DFT results

Measurements on unstrained Ga2O3 (α (corundum type), R-3c) find a = 4.979, c = 13.429 Å (297 K, X-ray diffraction). Measurements on unstrained Ga2O3 (α, corundum, R-3c) find a density of 6.4666 g/cm³. With DFT-PBEsol, we obtain for α-Ga2O3 (space group R-3c) (-1% uniaxial strain along [0001]) a unit-cell parameter a of 5.018 Å, a c of 13.32 Å, a D_calc of 6.428 g/cm³, a mean nearest-neighbour (NN) spacing of 1.930 Å, a d_min(Ga–first shell) of 1.930 Å and a d_max from Ga to its first coordination shell of 2.078 Å. With DFT-r2SCAN, we obtain for monoclinic Ag-Pd-Sn compound Ag2PdSn (space group Pm) a unit-cell parameter a of 5.176 Å, a b of 4.726 Å, a c of 5.817 Å, a D_calc of 10.29 g/cm³, a mean nearest-neighbour (NN) spacing of 2.829 Å and an angle β between the conventional lattice vectors a and c of 90.91 deg. In the lab, Ca3NAs (Pnma) shows a = 6.72, b = 9.534, c = 6.725 Å (diffraction, on the paper's own axes). With DFT-PBEsol, we obtain for distorted antiperovskite Ca3NAs a unit-cell parameter a of 6.655 Å, a b of 9.451 Å, a c of 6.657 Å, a D_calc of 3.318 g/cm³ and a mean nearest-neighbour (NN) spacing of 2.511 Å. With DFT-PBEsol, we obtain for tetragonal SrPbGe2O6 (space group P4/mmm) a unit-cell parameter a of 5.407 Å, a c of 3.828 Å, a D_calc of 7.955 g/cm³ and a mean nearest-neighbour (NN) spacing of 2.069 Å. Calculations on trigonal Be-Mo-Cr compound Be4MoCr (space group P-3m1) with DFT-PBE yield a unit-cell parameter a of 4.350 Å and a c of 7.120 Å. Measurements on unstrained V2GaN (Cr2AlC type, P63/mmc) find c = 12.93 Å. Calculations on V2GaN MAX phase (-2% uniaxial strain parallel to [0001]) with DFT-PBE yield a unit-cell parameter a of 2.946 Å, a c of 12.51 Å, a D_calc of 6.555 g/cm³, a mean nearest-neighbour (NN) spacing of 2.171 Å, a d_min(N–first shell) of 1.999 Å and a d_max from N to its first coordination shell of 1.999 Å. With PBE+D3(BJ), we obtain for rhombohedral SnSTe (space group R3m) (2 GPa) a unit-cell parameter a of 3.844 Å, a c of 17.13 Å, a D_calc of 6.326 g/cm³, a mean nearest-neighbour (NN) spacing of 2.816 Å and an average Sn-site bond length (6 nearest neighbors) of 2.862 Å. With DFT-PBE, we obtain for monoclinic Ga4Al4N5P3 (space group Pm) (-0.75% uniaxial strain parallel to [001]) a unit-cell parameter a of 4.807 Å, a b of 3.439 Å, a c of 13.87 Å, a D_calc of 3.983 g/cm³, a mean nearest-neighbour (NN) spacing of 2.005 Å and a d_min(Ga–first shell) of 1.973 Å.